First-principles data

Be5Hf (P6/mmm) by PW91 -> mean atomic volume 10 A^3/atom
SnGeSi4N8 (Pm) by DFT (PBE) (remark: doubtful) -> hole effective mass (harmonic mean over directions) 1.469 m₀
γ′-tetranickel nitride, biaxial ε$_∥$ = -1%, (110) plane by DFT (PBEsol) -> density ρ 8.376 g/cm^3, avg. NN distance r$_{NN}$ 1.979 Å, shortest Ni–X distance (X in the first shell) 1.820 Å, largest Ni–ligand distance in the first coordination shell 2.632 Å, lattice strain perpendicular to the (110) planes 1.205 %
In2AsSb (P-4m2) by DFT (PBEsol) -> mean atomic volume 31 A^3/atom
AlGa$_5$Sb$_6$ (P3m1, No. 156), biaxial ε$_∥$ = +1.5%, (11$\bar{2}$0) plane by PET-OMAD-S+D3(BJ) (machine-learned potential) -> strain energy per atom 4.134 meV per atom, average in-plane normal stress (+ tensile, − compressive) 1.569 GPa
Pb$_3$La$_5$C (P6$_3$/mcm, No. 193) by DFT (PBEsol) -> mean atomic volume 30 A^3/atom
CrTi$_2$CN$_2$ (P$\bar{3}$m1, No. 164), biaxial ε$_∥$ = -1.5%, (11$\bar{2}$0) plane by DFT (PBEsol) -> magnetization M 0.4 μB per atom
VTaO$_5$ (Cmmm, No. 65) by DFT (PBE) -> N(E) within ~0.4 eV of E$_F$ 0.163 states/eV per atom
CdMnTi2O6 (R3) by DFT (PBE) -> maximum local spin moment 4.006 μB
In$_3$P$_2$Sb (Imm2, No. 44), constrained to the In$_3$As$_2$Sb lattice by r2SCAN meta-GGA -> calculated E$_g$ 0.0 eV
MgTe (Fm-3m), started as P3121 by PBE+D3(BJ) -> density ρ 4.963 g/cm^3, avg. NN distance r$_{NN}$ 2.940 Å, unit-cell parameter a 5.880 Å, d$_{min}$(Mg–any atom) 2.940 Å; vs measured: MgTe (wurtzite, P63mc): density 3.85 g/cm³
rutile tin dioxide (P4$_2$/mnm, No. 136), biaxial ε$_∥$ = +1.6%, (001) plane by PBE+D3(BJ) -> hole effective mass (harmonic mean over directions) 1.476 m₀, strain energy per atom 4.947 meV per atom, average in-plane normal stress (+ tensile, − compressive) 4.199 GPa
AgCuCl$_2$ (P$\bar{4}$m2, No. 115), pressurized to 4 GPa by PBE0 -> calculated minimum direct energy gap 2.744 eV
HfZrO4 (Pc) by RPBE (remark: doubtful) -> hole effective mass (harmonic mean over directions) 2.662 m₀
MnN (P63/mmc) by DFT (PBEsol) (remark: not the ground state) -> N(E) within ~0.2 eV of E$_F$ 0.918 states/eV per atom, mean Fermi velocity ⟨v$_F$⟩ 2.195 10⁵ m/s, spin polarisation in the vicinity of the Fermi level 27.19 %, maximum local spin moment 1.550 μB, energy difference ΔE with respect to the wurtzite phase -49.35 meV per atom; vs measured: MnN (theta-MnN, tetragonally distorted NaCl type, I4/mmm): ordered moment 3.3 μB (for Mn, 300 K, neutron powder diffraction)
VBrCl (Cm, No. 8) by MACE-MPA-0+D3(BJ) (machine-learned potential) (remark: doubtful) -> B$_0$ 26 GPa
Ni$_9$Fe$_2$Mn (P$\bar{3}$m1, No. 164), +3% strain along the [11$\bar{2}$0] axis, no transverse cell relaxation by DFT (PBEsol) -> magnetization M 1.2 μB per atom
NiSi2 (Fm-3m) by DFT (PBE) -> lowest zone-centre optic mode frequency (negative when imaginary) 296.7 cm^-1
Mg2ZnO3 (P-3m1), -0.8% uniaxial strain along [0001] by HSE06@PBE -> calculated E$_g$ 5.1 eV
ZnNi$_2$LaSi (I4mm, No. 107) by RPBE -> calculated E$_g$ 0.0 eV
lutetium titanate (Fd$\bar{3}$m, No. 227), constrained to the Lu$_2$Hf$_2$O$_7$ lattice by HSE06 hybrid DFT -> calculated E$_g$ 4.1 eV
2H-SiC (P63mc), started as wurtzite by GFN1-xTB (tight binding) -> G$_H$ 132.9 GPa, E$_{Hill}$ 327.2 GPa, second-order elastic constant C$_{11}$ 396.5 GPa, second-order elastic constant C$_{12}$ 121.8 GPa, second-order elastic constant C$_{13}$ 80.00 GPa; vs measured: SiC (phase not stated): shear modulus 170 GPa (polycrystal, 298 K), Young's modulus 450 GPa (ceramic, 298 K)
NaInTe2 (I4/mcm), at 1 GPa by PBE+D3(BJ) -> hole effective mass (harmonic mean over directions) 0.446 m₀
NiAs-type niobium monosulfide by r2SCAN meta-GGA -> unit-cell parameter a 3.295 Å, c lattice constant 6.626 Å, density ρ 6.660 g/cm^3, avg. NN distance r$_{NN}$ 2.523 Å; vs measured: a = 3.32, c = 6.46 Å (diffraction)